{"compound": "paraelectric TaLiO₃", "system": "-2.25% uniaxial strain along [1-100], other dimensions held", "method": "DFT-PBEsol", "calculated direct band gap [eV]": 3.340, "experiment": "unstrained TaLiO3 (R3c): smallest direct gap = 4.9 eV (298 K)"}
{"compound": "zinc-blende SiC", "method": "PBE0@PBE", "calculated direct band gap [eV]": 6.418, "experiment": "smallest direct gap = 6.0 eV (cubic, 300 K)"}
{"compound": "Zr₂BiKO₆", "space_group": "P4/mmm, #123", "method": "HSE06@PBE", "calculated direct band gap [eV]": 4.061}
{"compound": "MoSeTe", "space_group": "P-6m2, #187", "method": "HSE06@PBE", "calculated direct band gap [eV]": 1.189}
{"compound": "InScO₃", "space_group": "R3c, #161", "system": "-1.5% biaxial strain in the (10-10) plane", "method": "DFT-PBE", "calculated direct band gap [eV]": 2.951}
{"compound": "CdGeO₂", "space_group": "P4/nmm, #129", "system": "on the lattice of CdSnO2", "method": "HSEsol", "calculated direct band gap [eV]": 2.703}
{"compound": "high-temperature tetragonal NbPO₅", "system": "started as P4/nmm", "method": "DFT-PBEsol", "calculated direct band gap [eV]": 3.586}
{"compound": "ordered PbZr₀.₅Ti₀.₅O₃", "space_group": "Pmm2, #25", "system": "-3% uniaxial strain along [010]", "method": "r2SCAN+rVV10", "calculated direct band gap [eV]": 2.712}
{"compound": "YLaO₃", "space_group": "P-3m1, #164", "system": "+1.6% biaxial strain in the (0001) plane, other dimensions held", "method": "HSE06@PBE", "calculated direct band gap [eV]": 5.665}
{"compound": "Ga₂InN₃", "space_group": "Imm2, #44", "method": "rev-vdW-DF2", "calculated direct band gap [eV]": 0.478}
{"compound": "K4ZnPAs", "space_group": "R3m", "method": "HSE06@PBE", "calculated direct band gap [eV]": 1.526}
{"compound": "ordered Zr₀.₇₅Hf₀.₂₅O₂", "space_group": "Amm2, #38", "method": "DFT-PBE", "calculated direct band gap [eV]": 4.236}
{"compound": "Ba₂Sb₂O₅", "space_group": "P2₁/c, #14", "method": "HSE06@PBE", "calculated direct band gap [eV]": 2.650}
{"compound": "4H-ZnS", "space_group": "P63mc", "system": "started as P63mc", "method": "B3LYP", "calculated direct band gap [eV]": 3.805, "experiment": "band gap = 3.85 eV (4H)"}
{"compound": "SnO", "space_group": "Cmc2₁, #36", "method": "r2SCAN+rVV10", "calculated direct band gap [eV]": 1.948, "experiment": "SnO (P4/nmm): smallest direct gap = 2.27 eV"}
{"compound": "ordered Ga₀.₂₅Al₀.₇₅N", "space_group": "Pm, #6", "system": "+3.6% shear strain between [100] and [010]", "method": "DFT-PBE", "calculated direct band gap [eV]": 3.473, "experiment": "Ga0.25Al0.75N (alloy, wurtzite, P63mc): band gap = 5.25 eV (film, 300 K, deep-UV photoluminescence)"}